DFT results

| formula | space group | system | functional | remark | result | experimental value |
|---|---|---|---|---|---|---|
| AgInSSe | P3m1 | - | PBE+D3(BJ) | - | density 5.266 g/cm³; average nearest-neighbor distance 2.542 Å; a 4.193 Å; c 6.910 Å; mean distance d_avg of the 3 nearest atoms from the Ag site 2.559 Å | - |
| ferroelectric LiTaO3 | R3c | -0.75% uniaxial strain along [11-20] | r2SCAN meta-GGA | - | electron band mass 1.10 m0 | - |
| cubic Laves phase BiAu2 | - | - | PET-OMat-S (machine-learned potential) | - | Hill-averaged shear modulus GH 26.88 GPa; Young's modulus (Voigt–Reuss–Hill average) 74.22 GPa; elastic modulus C11 134.9 GPa; elastic modulus C12 88.09 GPa; elastic modulus C44 29.46 GPa | - |
| lanthanum lutetium oxide (LaLuO3) | P3m1 | - | DFT (PBEsol) | doubtful | orientationally averaged effective hole mass (harmonic average) 1.074 m0 | - |
| FeMnAs | P4/nmm | - | DFT-LDA | - | magnetic moment per atom 0.00 Bohr magnetons per atom | - |
| TaV4FeO12 | Cmmm | - | PET-OMat-S (machine-learned potential) | not the ground state | volume 10.7 A^3/atom | - |
| alpha-zirconium monosilicide | Pnma | (001) in-plane biaxial strain of -0.8% | DFT (PBEsol) | - | a 6.893 Å; b-axis length 3.745 Å; c 5.301 Å; density 5.792 g/cm³; average nearest-neighbor distance 2.574 Å; shortest bond length from Si to its first coordination sphere 2.446 Å | ZrSi (Pnma): a = 6.968, b = 3.778, c = 5.291 Å (diffraction, on the paper's own axes); unstrained ZrSi (B27 orthorhombic, Pnma): density = 5.56 g/cm³ |
| Pd4ZrCaP4 | C2/m | (100) in-plane biaxial strain of -1% | PW91 | - | D(E) averaged from about 0.2 eV below to about 0.2 eV above EF 0.347 states/eV per atom | - |